First-principles data

DFT-r2SCAN run on monoclinic Ti₃InN(100) [C2/m, no. 12], 17.7 Å film finished: N(E) within ~0.2 eV of EF = 0.750 states/eV per atom
DFT-PBEsol run on MgMnAu2, (110) film, about 9 Å thick, with Zn for the outermost Mg (remark: doubtful) finished: N(E) within ~0.2 eV of EF = 0.484 states/eV per atom, spin polarization near the Fermi level = -8.29 %
DFT (LDA) run on Pt3Au2Cu4 [C2/m], (100) surface, 8.0 Å film finished: N(E) within ~0.2 eV of EF = 0.608 states/eV per atom
DFT (LDA) run on VMoNbS₆, neutral Va_S (next to 1 Nb and 2 V) in a sheet, 27-atom cell finished: calculated E_LUMO − E_HOMO = 0.000 eV
DFT-r2SCAN run on orthorhombic TiBi₂(010) [Fddd, no. 70], 10.1 Å film finished: surface formation energy = 0.7 J/m²
DFT-PBEsol run on tetragonal Zr₂SiGeO₈ [I4̄m2, no. 119] (remark: doubtful) finished: electron effective mass = 1.49 m_0
DFT-PBEsol run on KTlCl2 [P4/mmm], Sr substituting for K, 1 in 8 finished: ΔE_sub = -0.2 eV
GAM run on rhombohedral NaSmSe₂ [R3̄m, no. 166] finished: N(E) within ~0.2 eV of EF = 2.687 states/eV per atom, average vF = 0.526 10⁵ m/s, spin polarization near the Fermi level = 98.38 %, largest atomic spin magnetic moment = 5.516 Bohr magnetons
DFT-HSE06 run on W4Rh5Zn [P4/mmm], (101) surface, 8.2 Å film (remark: doubtful: it includes the strain energy of another functional's geometry) finished: surface formation energy = 3.1 J/m²
vdW-DF-cx run on monoclinic Sr₅Zn₆ [C2/m, no. 12], Ga_Zn (site 3 of 3), 1 in 18 finished: N(E) within ~0.4 eV of EF = 0.805 states/eV per atom
rVV10 run on monoclinic Ca₂HgBr₆ [C2/m, no. 12], neutral V_Br (next to 2 Ca and 1 Hg), 27-atom cell, from the pure elements finished: E_form = 2.6 eV
N12-SX run on rhombohedral Po (polonium) [R3̄m, no. 166], (101̄0)-oriented surface, 6.9 Å film (remark: doubtful: it includes the strain energy of another functional's geometry) finished: surface formation energy = 0.2 J/m²
PBEsol+DMFT run on LaFe₂Si, (11-20) film, about 8 Å thick (on the ordered crystal's own axes), with Mn for the outermost Fe finished: maximum long-time d-shell magnetic moment in the paramagnetic phase = 2.909 Bohr magnetons, maximum instantaneous local moment of a d shell = 3.214 Bohr magnetons
DFT-r2SCAN run on rhombohedral Y₂Ru₃Co [R3̄m, no. 166] finished: N(E) within ~0.4 eV of EF = 0.856 states/eV per atom, spin polarization near the Fermi level = -21.32 %, largest atomic spin magnetic moment = 1.554 Bohr magnetons
DFT-r2SCAN run on hexagonal Mo₃Ru₅(112̄0) [P6̄m2, no. 187], 4.1 Å film finished: average nearest-neighbor distance = 2.511 Å, height difference between the highest and lowest nuclei in the film = 2.573 Å, shortest nearest-neighbor distance = 2.318 Å
DFT-PBEsol run on TiNb2Mo4Al [R-3m], (10-10) surface, 3.9 Å film finished: N(E) within ~0.2 eV of EF = 1.146 states/eV per atom
PET-OMat-S (machine-learned potential) run on hexagonal LiAuC₂ [P6̄m2, no. 187] finished: atomic volume = 17 Å3/atom
PET-OMat-S (machine-learned potential) run on Hg3Zn3S4Te2 [Cm] finished: Debye characteristic temperature from elastic data = 195.2 K
rVV10 run on monoclinic CoCNO₂H₅Cl₂ [C2/c, no. 15], neutral V_N, 48-atom cell finished: cell spin magnetic moment = 11 Bohr magnetons, largest atomic spin magnetic moment = 2.416 Bohr magnetons
DFT-r2SCAN run on yttrium hypocarbide electride(112̄0) [R3̄m, no. 166], 7.1 Å film finished: work function = 2.8 eV; vs experimental value: Y2C (R-3m): work function 2.9 eV (polycrystal, photoelectron spectroscopy)
DFT-PBEsol run on monoclinic Pb₄Sn₃S₄Se₃ [Cm, no. 8], neutral V_S (site 4 of 4), 42-atom cell, from the pure elements finished: E_form = 2.2 eV
rev-vdW-DF2 run on orthorhombic Y₆Rh₅Ga(001) [Immm, no. 71], 21.7 Å film (remark: doubtful: it includes the strain energy of another functional's geometry) finished: surface formation energy = 1.4 J/m²
DFT-PBEsol run on tetragonal Ge₃Si₂C(100) [I4̄m2, no. 119], 3.7 Å film, hydrogen-capped finished: electron affinity χ = 3.5 eV
v2-sregTM run on Ti3CrN4 [Pmmm], neutral Ti vacancy (site 2 of 2), 32-atom cell finished: N(E) within ~0.4 eV of EF = 0.370 states/eV per atom, spin polarization near the Fermi level = -12.49 %, cell spin magnetic moment = 8.587 Bohr magnetons, largest atomic spin magnetic moment = 2.365 Bohr magnetons
DFT-PBEsol run on VW [Imma], (001) surface, 4.3 Å film finished: work function = 4.8 eV
MACE-MPA-0 (machine-learned potential) run on monoclinic Cd₅HgTe₆ [C2, no. 5] (remark: without LO-TO splitting) finished: highest phonon wavenumber at q = 0 (without LO–TO splitting) = 137 cm^-1
DFT-PBEsol run on cubic Ta₃Mo₅ [Im3̄m, no. 229], W_Mo (next to 8 Mo), 1 in 20 finished: N(E) within ~0.4 eV of EF = 0.576 states/eV per atom
PET-OMat-S (machine-learned potential) run on rhombohedral Ti₄Ru [R3̄m, no. 166] (remark: without LO-TO splitting) finished: highest phonon wavenumber at q = 0 (without LO–TO splitting) = 257 cm^-1
DFT-HSE06 run on monoclinic InGaSe₃ [Cc, no. 9] finished: calculated band-gap energy = 1.8 eV
r²SCAN+SOC run on trigonal LaMnSbO₆(112̄0) [P312, no. 149], 5.1 Å film finished: net magnetic moment μ = 0.3 Bohr magnetons per atom
vdW-DF-cx run on Co2Pt2NiAl [C2/m], (010) surface, 7.4 Å film finished: net magnetic moment μ = 0.7 Bohr magnetons per atom
DFT-r2SCAN run on tetragonal VMn₂Zn [P4/mmm, no. 123] (remark: doubtful) finished: lattice constant a = 3.098 Å, c-axis lattice parameter = 5.826 Å